Q: What does SevenNet-0 (machine-learned potential) give for monoclinic CsHSO4 (-2.4% uniaxial strain along [100], other dimensions held)?
A: The strain energy is 0.784 meV atom⁻¹ and the σ_uniaxial (tensile > 0) is -0.641 GPa.

Task: estimate the revTPSS result for wurtzite AlAs.
Answer: calculated minimum direct band gap 1.969 eV
When AlAs (F-43m) is measured, the smallest direct gap is 3.13 eV.

Q: What does PBE give for ZrCdMgGeO6 in R3 (remark: doubtful: it includes the strain energy of another functional's geometry)?
A: The formation energy per atom is -2.23 eV/atom.

Task: estimate the r2SCAN result for RuPd3 in Pm-3m.
Answer: v_L (polycrystal) 5.322 km s⁻¹, polycrystalline transverse sound velocity 2.720 km s⁻¹ and θ_D from the mean sound velocity 371.6 K

Task: estimate the PBEsol result for ordered BaZr0.5Ti0.5O3 in P4/mmm (+2.4% shear strain between [100] and [001]).
Answer: electron band mass 0.67 m_0

Q: What does PET-MAD-S 1.6 (machine-learned potential) give for Bi in P63/mmc (remark: doubtful)?
A: The total energy with respect to the Pmma structure is 213.3 meV atom⁻¹.

Q: What does modified Tersoff (force field) give for hexagonal diamond Si in P63/mmc (-1.2% uniaxial strain along [1-100]) (remark: without LO-TO splitting)?
A: The maximum zone-center phonon frequency (no LO-TO splitting) is 632 cm-1.
In experiments on unstrained Si (4-layer polytype, P63/mmc), the highest zone-centre phonon is 516 cm⁻¹ (powder, Raman at room temperature).

Q: What does PBE give for ordered Sc0.125In0.125Ga0.5Al0.25N in I-4m2?
A: The volume per atom is 12.3 Å³ per atom.

Q: What does PBEsol give for MnNdO3 in Pm-3m (remark: not the ground state)?
A: The crystallographic density D_x is 7.553 g cm⁻³, the ⟨d_NN⟩ is 2.051 Å, the cell parameter a is 3.788 Å and the average Mn-site bond length (6 nearest neighbors) is 1.894 Å.

Task: estimate the r2SCAN result for Al2NiRu in P4/mmm (-0.8% uniaxial strain along [001]).
Answer: volume per atom 12.5 Å³ per atom

Task: estimate the PBEsol result for Pt2TiZn in Fm-3m.
Answer: formation energy per atom -0.75 eV/atom

Task: estimate the LDA result for HfTi2TaSi8 in Pm (remark: doubtful: it includes the strain energy of another functional's geometry).
Answer: formation energy per atom -0.58 eV/atom